Computed values

r²SCAN+SOC predicts that LaZr2Si (Cmcm) has a calculated band gap of 0.00 eV.

GLLB-SC gives tin(IV) sulfide (SnS2) (#227) a calculated band gap of 2.50 eV. In experiments on SnS2 (2H polytype, hexagonal layered, P-3m1), the band gap is 2.25 eV (single crystal, 300 K, FTIR optical absorption).

vdW-DF predicts that MnFeZn2 (#139) (under an applied pressure of 3 GPa) has a calculated band gap of 0.00 eV.

HSE03 predicts that MgIrLi2 (#139) has a calculated band gap of 0.00 eV.

TASK gives C5H8Te3 (C2/c) (at 2 GPa) a calculated band gap of 1.15 eV.

hybrid DFT (HSE06) predicts that CsNa3S2 (P-4m2) has a calculated band gap of 2.57 eV.

DFT (r2SCAN) predicts that Mg3Y4Ag (#123) (same cell size and shape as Mg3La4Ag) has a calculated band gap of 0.00 eV.

hybrid DFT (HSE06) predicts that WRu5Si4 (#123) has a calculated band gap of 0.00 eV.

DFT (PBEsol) predicts that Co2Sn3 (#12) has a calculated band gap of 0.00 eV.

rev-vdW-DF2 gives HfTi2Zn2Al2 (#12) (+2.25% equibiaxial strain in (001)) a calculated band gap of 0.00 eV.

r²SCAN+D3(BJ) gives Pt3TeSSe4 (#156) a calculated band gap of 0.00 eV.

vdW-DF-C09 predicts that Mg4RhPd2Ag (#166) (+3% equibiaxial strain in (0001)) has a calculated band gap of 0.00 eV.

DFT (r2SCAN) predicts that Au6InAl (#123) has a calculated band gap of 0.00 eV.

PBEsol+DMFT predicts that C15 NbCo2 (#227) has a calculated band gap of 0.00 eV. In experiments on NbCo2 (Fd-3m), the band gap is 0 eV (MgCu2 type, a metal, no gap).

sX-LDA predicts that Li2CdSn (#216) (same cell size and shape as Li2MgSn) has a calculated band gap of 0.00 eV.

r²SCAN+D3(BJ) gives In2Ga4SeS5 (#8) ([010]–[100] shear strain: +1.8%) a calculated band gap of 1.50 eV.

hybrid DFT (HSE06) predicts that ZnSnSSe (#186) (+1% equibiaxial strain in (0001)) has a calculated band gap of 1.29 eV.

DFT (PBEsol) gives MgZnSSe (#160) (-1% equibiaxial strain in (10-10)) a calculated band gap of 1.86 eV.

HISS predicts that ErPdAs2 (#129) (remark: not the ground state) has a calculated band gap of 0.00 eV.

DFT (r2SCAN) gives IrMn7 (#225) (+1% [001] uniaxial strain, lateral dimensions fixed) a calculated band gap of 0.00 eV.

DFT (PBEsol) gives Rb2TiWN4 (I-4) (+1% biaxial strain in the (001) plane) a calculated band gap of 1.74 eV.

rev-vdW-DF2+SOC gives Ti2CrMo (#123) a calculated band gap of 0.00 eV.

DFT (PBEsol) gives AuCu5 (#59) ([001] axis strained uniaxially by -0.75%) a calculated band gap of 0.00 eV.

HSE06@PBE gives Al6AsP5 (#8) ([001] axis strained uniaxially by +1%) a calculated band gap of 2.20 eV.

DFT (r2SCAN) predicts that hafnon (hafnium orthosilicate) ([001] axis strained uniaxially by +1%) has a calculated band gap of 6.00 eV. Experimentally, unstrained HfSiO4 (amorphous) has a band gap of 6.0 eV.

hybrid DFT (HSE06) gives TaTi2Mo13 (#123) a calculated band gap of 0.00 eV.

hybrid DFT (HSE06) predicts that Ga2AlB2P5 (#160) ([0001] axis strained uniaxially by +1%) has a calculated band gap of 1.44 eV.

DFT-LDA predicts that ZrRuSi (#189) ([11-20] axis strained uniaxially by +4.5%) has a calculated band gap of 0.00 eV. Measurements on unstrained ZrRuSi (Fe2P type, P-62m) find a band gap of 0 eV (a metal, no gap).

DFT (r2SCAN) gives Sr2NiPtO6 (#164) a calculated band gap of 1.02 eV.

hybrid DFT (HSE06) predicts that Ni8As2P (C2/m) (+1.6% biaxial strain in the (001) plane, other dimensions held) has a calculated band gap of 0.00 eV.

DFT (PBEsol) predicts that Ba4PbSeI2 (P2/m) (-4.5% biaxial strain in the (001) plane, other dimensions held) has a calculated band gap of 0.00 eV.

hybrid DFT (HSE06) predicts that Mo4AlGeC2 (P-6m2) (-1.2% biaxial strain in the (10-10) plane) has a calculated band gap of 0.00 eV.